Computed values

ZrSn₃S₈ [R3̄m], -3% uniaxial strain along [0001], other dimensions held | RPBE | directional harmonic mean hole mass ⟨1/mh*⟩⁻¹: 0.447 m0 | E_strain: 5.492 meV/atom | uniaxial stress σ (positive in tension): -2.352 GPa
GeBrI, two-dimensional crystal | GGA-PBEsol | calculated smallest valence-to-conduction band gap at the same k-point: 2.694 eV
PbSiGe₂ [P3m1], -1% biaxial strain in the (11-20) plane | GGA-PBEsol | V/N: 26 Å3/atom
MnCoPt₃Ni₃ [P4̄m2], -2.25% biaxial strain in the (001) plane | LDA | lattice strain perpendicular to the (001) planes: 2.462 %
BN [P6̄m2] | r²SCAN+rVV10 (remark: without LO-TO splitting) | highest Γ-point phonon frequency: 1367 cm⁻¹; vs observed: BN (hexagonal, AA' stacking, P63/mmc): highest zone-centre phonon 1367 cm⁻¹ (infrared spectroscopy)
HfMoO₅ [Pmn2₁], at 6 GPa | GGA-PBEsol | lattice constant a: 3.781 Å | b: 3.870 Å | unit-cell parameter c: 12.99 Å | mass per unit volume: 6.192 g/cm^3 | nearest-neighbor distance averaged over all atoms: 1.866 Å | shortest O nearest-neighbour distance: 1.729 Å
Re₅As₄ [I4/m] | SCAN (remark: doubtful: it includes the strain energy of another functional's geometry) | formation energy from the elements: 0.1 eV per atom
Mo₃Sb₂ [R3̄m], at 6 GPa | r²SCAN | lattice constant a: 5.709 Å | unit-cell parameter c: 19.98 Å | mass per unit volume: 9.387 g/cm^3 | nearest-neighbor distance averaged over all atoms: 2.730 Å | shortest Mo nearest-neighbour distance: 2.675 Å | longest Mo bond length in the first coordination shell: 2.989 Å
Ge₃C [P4̄m2] | GFN1-xTB (tight binding) | C44: 50.01 GPa | Poisson's ratio from the Hill-averaged bulk and shear moduli: 0.290 | empirical Vickers hardness estimate: 7.056 GPa | isotropic aggregate VP: 5.499 km s⁻¹ | transverse acoustic velocity vT in polycrystalline form: 2.992 km s⁻¹ | Debye temperature from elastic wave velocities: 377.2 K
BaSnF6 [R-3] | revPBE | calculated energy gap: 5.7 eV
Pb3HgTe4 [R-3m] | PET-OMat-S (machine-learned potential) | formation energy from the elements: -0.3 eV per atom
InGe₂SbS₅, two-dimensional crystal | LDA (VWN) | electron effective mass: 0.22 m0
CrN [I4/mmm], -2.4% biaxial strain in the (001) plane | GGA-PBEsol | electronic DOS in a window of about ±0.4 eV centered on the Fermi energy: 0.671 states/eV per atom | maximum site-projected spin moment: 1.932 μ_B; vs observed: unstrained CrN (phase not stated): ordered moment 2.4 μB (for Cr, 77 K)
YScO₃ [P6₃/mmc], +1.5% biaxial strain in the (0001) plane | GGA-PBE (remark: doubtful) | directional harmonic mean hole mass ⟨1/mh*⟩⁻¹: 1.402 m0
ordered Ge₀.₂₅Si₀.₇₅O₂ [Immm], +1.5% biaxial strain in the (001) plane | GGA-PBEsol | E_strain: 8.415 meV/atom | mean in-plane stress σ∥ (positive = tensile): 11.12 GPa
In₅AlP₆ [P4̄m2], +1.2% uniaxial strain along [001] | WC | electron effective mass: 0.06 m0